DFT results

* Na2C2O4 (Fddd, orthorhombic): DFT-r2SCAN highest Γ-point phonon frequency without LO–TO splitting 1634 1/cm, Raman shift of the strongest line from 120 to 400 cm⁻¹ 147 1/cm, Raman efficiency of the most intense line between 120 and 400 cm⁻¹ 24.9 10⁻⁹ per cm and steradian, total Raman dS/dΩ (non-LO modes, 120–400 cm⁻¹) 66.0 10⁻⁹ per cm and steradian, fraction of the full spectrum's integrated Raman intensity due to the strongest line from 120 to 400 cm⁻¹ 17 %; vs experiment: Na2C2O4 (P21/c): highest zone-centre phonon 1643 cm⁻¹ (Raman microprobe)
* LaThBe4C4 (P4/mmm): DFT-r2SCAN crystallographic density D_x 7.09 g/cm³, signed distance to the hull of all other phases (positive above) 114 meV atom⁻¹, atomization energy per atom 5.75 eV per atom, D(E_F) 0.30 per eV per atom
* orthorhombic CaCl2 (Pnnm, orthorhombic), temperature: 300: Boltzmann equation in PET-MAD, on a structure that the potential relaxed and DFT didn't fractional contribution of the wave-like channel to κ_ph at T = 300 K from the BTE using a machine-learning potential (MLP) 11 %, relative contribution of four-phonon processes to the scattering of heat-carrying modes at 300 K, from the Boltzmann transport equation with a machine-learned potential 23 %, κ-weighted median phonon MFP (MLIP, BTE, 300 K) 3.7 nm
* KAsH2 (P21/m, monoclinic): DFT-r2SCAN net spin moment 0.00 μ_B/atom
* ordered Na1.75Li0.25O (R3m, rhombohedral): DFT-r2SCAN crystallographic density D_x 2.41 g/cm³, signed distance to the hull of all other phases (positive above) 34 meV atom⁻¹
* PaIrGa2 (Cmcm, orthorhombic): DFT-PBEsol formation energy per atom -0.64 eV per atom
* YPd2B2C (I4/mmm, tetragonal): DFT-r2SCAN volume per atom 12.7 Å³/atom
* TlLaSe3 (Pmmn, orthorhombic): r2SCAN+rVV10 net spin moment 0.00 μ_B/atom